DFT results

Compound & Symmetry & System & Functional & Calculated direct band gap [eV] & experimental value \\
\hline
tetragonal NaLiAsPN$_{4}$ & I-4 & - & PBE & 4.412 & - \\
sodium yttrium fluoride & - & (11-20)-oriented slab, about 8 Å thick ({110} on the underlying cubic axes) & HSEsol & 7.949 & - \\
tetragonal BaCdSbF (100) surface & P4/nmm & 9.3 Å film & HSE06@PBE & 1.291 & - \\
orthorhombic Zn$_{5}$SeTe$_{4}$ & Imm2 & - & PBEsol & 1.067 & - \\
trigonal NaLi$_{5}$P$_{2}$ (11-20) surface & P3m1 & 10.8 Å film & LDA & 1.138 & - \\
rhombohedral BiSbTe$_{3}$ & R3m & 2D slab, 2 layers & HSEsol & 0.809 & - \\
half-Heusler ScAuSn (110) surface & F-43m & 4.5 Å film & PBEsol & 0.333 & - \\
rhombohedral sodium niobium oxide & R3c & - & BLYP & 2.835 & NaNbO3 (Pbcm): smallest direct gap = 4.45 eV (295 K, spectroscopic ellipsometry) \\
monoclinic Mg$_{2}$CdHgTe$_{4}$ (010) surface & Cm & 7.0 Å film & PBE & 1.632 & - \\
Ca2PbF6 & P-3m1 & (10-10) surface, 3.5 Å film & PBE0@PBE & 7.013 & - \\
orthorhombic tin monoselenide & Pnma & 2D slab, 4 layers & HSE06@PBE & 1.275 & bulk SnSe (orthorhombic layered, Pnma): smallest direct gap = 1.06 eV (single crystal, 300 K, spectroscopic ellipsometry) \\
rhombohedral antimony triselenide & - & - & HSE06 & 0.280 & Sb2Se3 (Pnma): smallest direct gap = 1.22 eV \\
alpha-gallium germanium telluride & - & 2D slab, 1 layer & HSE06 & 1.659 & - \\
monoclinic Sn$_{3}$Ge$_{5}$S$_{4}$Se$_{4}$ & Pm & 2D slab, 1 layer & PBE0@PBE & 2.280 & - \\
orthorhombic SnSiO$_{4}$ (010) surface & Cmmm & 9.7 Å film & LDA & 1.225 & - \\
B1 magnesia (001) surface & - & 4.2 Å film & PBE+D3(BJ) & 3.324 & bulk MgO (NaCl type, Fm-3m): band gap = 8.0 eV \\
Sn2S3Se & Pm & - & HSE06@PBE & 1.463 & - \\
monoclinic scandium tantalate (010) surface & C2/c & 16.2 Å film & HSE03 & 4.967 & - \\
beta-NaFeO2-type lithium gallium sulfide (100) surface & - & 16.4 Å film & PBE0@PBE & 4.371 & bulk LiGaS2 (Pna21): band gap = 3.93 eV (300 K, optical absorption) \\
SnO2 & P3121 & (0001) surface, 8.3 Å film & PBE & 1.933 & SnO2 (P42/mnm): band gap = 3.7 eV (n-type) \\
wurtzite aluminium phosphide & - & - & HSE06 & 3.160 & AlP (F-43m): smallest direct gap = 3.55 eV (300 K) \\
TlTaS3 & Pnma & - & rev-vdW-DF2 & 0.563 & band gap = 0.78 eV (chain structure of edge-sharing double octahedra, powder, optical measurement) \\
hexagonal zinc telluride (11-20) surface & P6$_{3}$mc & 8.6 Å film & PBEsol & 2.122 & ZnTe (P63mc): optical gap = 3.13 eV (nanostructure, 1.5 nm, (11-20) face, UV-Vis absorption) \\
trigonal MoSSe & P-3m1 & 2D slab, 2 layers & optB88-vdW & 1.654 & - \\